Computed values

r2SCAN+rVV10 run on Mo2CoAs3 (Immm) finished: largest atomic moment = 0.75 μB, magnetisation = 0.00 T, size of the spin polarisation at Fermi level = 0.00 %, lead of parallel spins over the best other order = -13 meV per magnetic atom
r2SCAN+rVV10 run on NiCoSnS4 (P4122) finished: largest atomic moment = 2.19 μB, magnetisation = 0.09 T
r2SCAN run on Ti2Ge (P6_3/mmc) finished: largest atomic moment = 0.41 μB, magnetisation = 0.00 T, size of the spin polarisation at Fermi level = 0.00 %, lead of parallel spins over the best other order = -7.2 meV per magnetic atom
r2SCAN run on Mg2CrTiN4 (C2/m) (remark: the magnetic order is undecided) finished: largest atomic moment = 1.88 μB, magnetisation = 0.31 T, size of the spin polarisation at Fermi level = 100 %
r2SCAN run on Ta15MnC16 (Im-3m) finished: largest atomic moment = 3.42 μB, magnetisation = 0.00 T, size of the spin polarisation at Fermi level = 0.00 %, lead of parallel spins over the best other order = -14 meV per magnetic atom
r2SCAN+U run on VSbO4 (I41md) finished: largest atomic moment = 1.53 μB, magnetisation = 0.35 T, lead of parallel spins over the best other order = 2.3 meV per magnetic atom
r2SCAN+rVV10 run on LaVP2 (Pnma) finished: largest atomic moment = 1.31 μB, magnetisation = 0.00 T, size of the spin polarisation at Fermi level = 0.00 %, lead of parallel spins over the best other order = -40 meV per magnetic atom
r2SCAN+U run on Ti3SiO6 (P-1) finished: largest atomic moment = 0.72 μB, magnetisation = 0.00 T, lead of parallel spins over the best other order = -8 meV per magnetic atom
r2SCAN+rVV10 run on RhVS4 (P1) (remark: the magnetic order is undecided) finished: largest atomic moment = 1.78 μB, magnetisation = 0.12 T, size of the spin polarisation at Fermi level = 20 %, lead of parallel spins over the best other order = 0.0 meV per magnetic atom
r2SCAN run on K2VO(SeO4)2 (Cc) (remark: the magnetic order is undecided) finished: largest atomic moment = 0.72 μB, magnetisation = 0.06 T, lead of parallel spins over the best other order = 0.0 meV per magnetic atom
r2SCAN+U run on BaMoO3 (P4/mmm) finished: largest atomic moment = 1.04 μB, magnetisation = 0.00 T, lead of parallel spins over the best other order = -134 meV per magnetic atom
r2SCAN+U run on Y3MnO6 (P-1) finished: largest atomic moment = 3.25 μB, magnetisation = 0.00 T, lead of parallel spins over the best other order = -9 meV per magnetic atom
r2SCAN+U run on Cu3NiO6 (P-3m1) (remark: the magnetic order is undecided) finished: largest atomic moment = 1.33 μB, magnetisation = 0.11 T, size of the spin polarisation at Fermi level = 98 %, lead of parallel spins over the best other order = 0.0 meV per magnetic atom
r2SCAN run on Ti2CrAl5 (P4/mmm) finished: largest atomic moment = 2.77 μB, magnetisation = 0.00 T, size of the spin polarisation at Fermi level = 0.00 %, lead of parallel spins over the best other order = -45 meV per magnetic atom
r2SCAN run on MnAl3Ge (Pmm2) finished: largest atomic moment = 3.55 μB, magnetisation = 0.00 T, size of the spin polarisation at Fermi level = 0.00 %, lead of parallel spins over the best other order = -12 meV per magnetic atom
r2SCAN+rVV10 run on Cu4CrSe5 (P4/mmm) finished: largest atomic moment = 2.93 μB, magnetisation = 0.00 T, size of the spin polarisation at Fermi level = 0.00 %, lead of parallel spins over the best other order = -112 meV per magnetic atom
r2SCAN+U run on Sr2CuSbO6 (Fm-3m) finished: largest atomic moment = 1.00 μB, magnetisation = 0.00 T, lead of parallel spins over the best other order = -98 meV per magnetic atom
r2SCAN run on MnPd3Au5 (Imm2) (remark: the magnetic order is undecided) finished: largest atomic moment = 4.30 μB, magnetisation = 0.37 T, size of the spin polarisation at Fermi level = 0.00 %, lead of parallel spins over the best other order = 6 meV per magnetic atom
r2SCAN+rVV10 run on Y6Sc3C2N6 (P-31m) (remark: the magnetic order is undecided) finished: largest atomic moment = 0.03 μB, magnetisation = 0.05 T, size of the spin polarisation at Fermi level = 10 %
r2SCAN run on MnGe (P63/mmc) finished: largest atomic moment = 3.31 μB, magnetisation = 1.10 T, size of the spin polarisation at Fermi level = 25 %, lead of parallel spins over the best other order = 26 meV per magnetic atom [experimental value: MnGe (B20 cubic, P213): ordered moment = 1.83 μB (for Mn, 10 K, neutron powder diffraction); MnGe (cubic B20 (FeSi type), P213): saturation moment per atom = 1 μB (ceramic, high-field magnetisation)]
r2SCAN run on MgVBe2 (Pmm2) finished: largest atomic moment = 1.92 μB, magnetisation = 0.00 T, size of the spin polarisation at Fermi level = 0.00 %
r2SCAN+rVV10 run on Gd2PdAuSe5 (P-1) (remark: the magnetic order is undecided) finished: largest atomic moment = 6.99 μB, magnetisation = 0.01 T, size of the spin polarisation at Fermi level = 3 %, lead of parallel spins over the best other order = -3 meV per magnetic atom
r2SCAN run on Re3Tc3MnB3 (P6_3mc) finished: largest atomic moment = 2.84 μB, magnetisation = 0.00 T, size of the spin polarisation at Fermi level = 0.00 %, lead of parallel spins over the best other order = -27 meV per magnetic atom
r2SCAN run on WMn3Al4Si4 (C2/m) (remark: the magnetic order is undecided) finished: largest atomic moment = 0.82 μB, magnetisation = 0.00 T, size of the spin polarisation at Fermi level = 0.00 %
r2SCAN run on CoNi2Zn (I4/mmm) finished: largest atomic moment = 1.99 μB, magnetisation = 0.73 T, size of the spin polarisation at Fermi level = 73 %, lead of parallel spins over the best other order = 42 meV per magnetic atom
r2SCAN run on RuNb2O6 (I4/mmm) (remark: the magnetic order is undecided) finished: largest atomic moment = 0.38 μB, magnetisation = 0.00 T, size of the spin polarisation at Fermi level = 0.00 %, lead of parallel spins over the best other order = -1 meV per magnetic atom
r2SCAN+rVV10 run on NbNi3Se5 (Pnma) finished: largest atomic moment = 0.99 μB, magnetisation = 0.00 T, size of the spin polarisation at Fermi level = 0.00 %
r2SCAN run on Mn3Ni4Ga (P4/mmm) (remark: the magnetic order is undecided) finished: largest atomic moment = 3.80 μB, magnetisation = 1.72 T, size of the spin polarisation at Fermi level = 31 %, lead of parallel spins over the best other order = 0.0 meV per magnetic atom
r2SCAN+U run on Fe6In7GaO21 (Pm) finished: largest atomic moment = 3.88 μB, magnetisation = 0.00 T, lead of parallel spins over the best other order = -171 meV per magnetic atom
r2SCAN+U run on CaCu3Re4O12 (Im-3) finished: largest atomic moment = 1.07 μB, magnetisation = 0.00 T, lead of parallel spins over the best other order = -152 meV per magnetic atom
r2SCAN run on Sr3Tm2Si5 (P21/m) (remark: 4f moments left out; the magnetic order is undecided) finished: largest atomic moment = 0.09 μB, magnetisation = 0.02 T, size of the spin polarisation at Fermi level = 10 %
r2SCAN run on SrNdCrRuO6 (P2_1) (remark: 4f moments left out) finished: largest atomic moment = 2.25 μB, magnetisation = 0.00 T, lead of parallel spins over the best other order = -57.8 meV per magnetic atom